| Formula | Symmetry | Theory | Calculated E_g [eV] | experiment |
|---|---|---|---|---|
| ordered BaZr0.5Ti0.5O3 | P4/mmm, #123 | HSE06 | 3.70 | BaZr0.5Ti0.5O3 (alloy, Pm-3m): band gap = 3.3 eV (diffuse reflectance) |